[r2SCAN] ThNiSi (I41md): bulk modulus B_0 = 129 GPa
[r2SCAN] zinc-blende ZnO: mean atomic volume = 11.8 Å^3/atom; vs observed: ZnO (P63mc): volume = 11.90 Å³/atom (293 K, diffraction)
[r2SCAN] Hf3N2 (C2/m, no. 12): mass density = 13.49 g/cc, E_compound − E_competing phases = 81 meV/atom, energy of cohesion = 7.26 eV/atom, Fermi-level density of states = 0.43 per eV per atom
[r2SCAN] La2Pd2Ge (C2/c, no. 15), (31-1) surface plane: specific surface energy = 0.97 J/m2
[r2SCAN+rVV10] SnIBr (tin(II) bromide iodide) (Pnma, no. 62): E_form = -0.69 eV/atom
[r2SCAN] Mn3WO6 (R-3, no. 148), neutral vacancy on the O sublattice (V(O)), O-rich: defect formation energy = 5.05 eV
[r2SCAN] Sr3Pd2Cu (Pnma, no. 62): shear modulus μ = 17 GPa, E = 45 GPa
[r2SCAN+rVV10] AgCd2AlTe4 (I-42m, no. 121), (110) surface plane: specific surface energy = 0.41 J/m2
[r2SCAN+rVV10] BiCd2AlO6 (P2_1/c, no. 14): bulk modulus B_0 = 183 GPa
[DD-r2SCANH with spin-orbit coupling] Ba2SiTe4 (P2_1/m, no. 11): computed bandgap = 2.11 eV
[r2SCAN] TbAl4 (Imma): mass density = 4.71 g/cc, E_compound − E_competing phases = 14 meV/atom, Fermi-level density of states = 0.25 per eV per atom; vs observed: TbAl4 (phase not stated): density = 4.661 g/cm³ (X-ray density)
[r2SCAN] ZnAl4As4Se (R3m) (remark: no self-trapped carrier was found): STH binding energy = 0.00 eV
[r2SCAN] Ru2SiB2 (I4/mmm), (102) surface: specific surface energy = 2.32 J/m2
[r2SCAN] Ti4N3 (R-3m), interstitial B: binding energy of a single interstitial B atom = 0.52 eV, volume change on inserting one B atom = 5.5 Å³, difference in total cell magnetic moment (with minus without one interstitial B atom) = 0.00 μ_B
[r2SCAN] Na2PbNiO4 (P2/m, no. 10): net spin moment = 0.00 μB per atom
[r2SCAN+rVV10] NbMoSe4 (P-6m2): mass density = 6.51 g/cc, E_compound − E_competing phases = 17 meV/atom, energy of cohesion = 4.79 eV/atom, Fermi-level density of states = 0.12 per eV per atom
[r2SCAN+rVV10] ScTiN2 (R-3m, no. 166), (10-14) surface plane: specific surface energy = 1.68 J/m2
[r2SCAN] Mo3Fe3C (Fd-3m, no. 227): largest atomic magnetic moment = 2.78 μ_B, magnetisation μ_0M = 1.01 T, magnitude of the spin polarization at the Fermi level = 15 %, ferromagnetic stabilization energy relative to the lowest competing magnetic order = 80 meV per magnetic atom
[r2SCAN] BaFeIrAs2 (I-4m2, no. 119): computed bandgap = 0.00 eV
[r2SCAN] Ta2MoIr (Fm-3m, no. 225): mean atomic volume = 16.2 Å^3/atom
[r2SCAN] NaPd3B (P6/mmm): mass density = 7.96 g/cc, E_compound − E_competing phases = -87 meV/atom, energy of cohesion = 4.25 eV/atom, Fermi-level density of states = 0.17 per eV per atom
[r2SCAN] Mo4N3 (I4/mmm): net spin moment = 0.00 μB per atom
[r2SCAN] LaSnO (Cmcm, no. 63): net spin moment = 0.00 μB per atom
[r2SCAN] Co2FeAl (Fm-3m, no. 225), (210) surface plane: vacuum work function = 4.31 eV
[r2SCANh] PbTi8O3(CO3)15 (P1): mass density = 2.93 g/cc
[r2SCAN] BaCu2Sn2 (P4/nmm): equilibrium crystal shape (ECS) elongation = 1.02, ECS flatness = 1, percentage of total facet area from the dominant form in the equilibrium morphology = 24 %, area-averaged γ of the equilibrium crystal shape (ECS) = 0.74 J/m2, formation energy ΔE_f for a 5 nm crystallite = -0.218 eV/atom, sphericity of the equilibrium crystal shape = 0.97
[r2SCAN+rVV10] CaZn (Pm-3m, no. 221): mean atomic volume = 24.0 Å^3/atom
[r2SCAN+rVV10] ZrVP (Pnma, no. 62): net spin moment = 0.00 μB per atom
[HSE06] CdAlAsSe (R3m, no. 160): computed direct band gap = 1.95 eV, computed band gap with SOC = 1.83 eV
[r2SCAN] BaTb2PdO5 (P4/mbm), (101) surface (remark: 4f levels left out): ionisation energy = 4.23 eV
[r2SCAN] takedaite (calcium orthoborate): bulk modulus B_0 = 97 GPa
[r2SCAN+rVV10] GeTe2 (germanium ditelluride) (I4/mcm, no. 140), (112) surface plane (remark: perhaps lowered by a distortion): specific surface energy = 0.13 J/m2